{"formula": "hexagonal Fe₃Hf₂Si", "sg": "P6₃/mmc", "xc": "r2SCAN", "theoretical band gap [eV]": 0.0}
{"formula": "orthorhombic CsMg₄P₃", "sg": "Amm2", "xc": "HSEsol", "theoretical band gap [eV]": 2.3}
{"formula": "orthorhombic Cd₃Cs₂Pb", "sg": "Pmma", "xc": "HSE06", "theoretical band gap [eV]": 0.0}
{"formula": "cubic Cl₃FeRb", "sg": "I4₁32", "xc": "r2SCAN", "theoretical band gap [eV]": 1.0}
{"formula": "α-AlCl₄Cu", "xc": "r2SCAN", "theoretical band gap [eV]": 3.1, "experiment": "optical gap = 4.39 eV (powder, diffuse reflectance)"}
{"formula": "orthorhombic AsCuNa₂", "sg": "Cmcm", "xc": "HSEsol", "theoretical band gap [eV]": 1.2}
{"formula": "orthorhombic Cs₂HMn₄Sb₃", "sg": "Amm2", "xc": "r2SCAN+rVV10", "theoretical band gap [eV]": 0.2}
{"formula": "monoclinic BRbS₃", "sg": "P2₁/c", "xc": "DD-RSH-CAM with spin-orbit coupling", "theoretical band gap [eV]": 4.7}
{"formula": "Sillén X1 phase BaBiBrO₂", "xc": "HSEsol", "theoretical band gap [eV]": 4.2}
{"formula": "Hf4Nb2O13", "sg": "Ima2", "xc": "r2SCANh", "theoretical band gap [eV]": 3.4}
{"formula": "rhombohedral IO₃Tl", "sg": "R3m", "xc": "HSE06", "theoretical band gap [eV]": 3.8}
{"formula": "Zr3FeCo4", "sg": "Im-3m", "xc": "r2SCAN", "theoretical band gap [eV]": 0.0}
{"formula": "tetragonal CaO₈Re₂", "sg": "I4̄", "case": "start: r²SCAN", "xc": "GW (G0W0 from r2SCAN)", "theoretical band gap [eV]": 6.2}
{"formula": "LiCoP3O9", "sg": "P212121", "xc": "r2SCAN+U", "theoretical band gap [eV]": 3.7}
{"formula": "tetragonal HfKO₆Re", "sg": "P4/nmm", "xc": "HSE06", "theoretical band gap [eV]": 2.3}
{"formula": "monoclinic Fe₂S₃Sr", "sg": "Pm", "xc": "r2SCAN", "theoretical band gap [eV]": 1.2}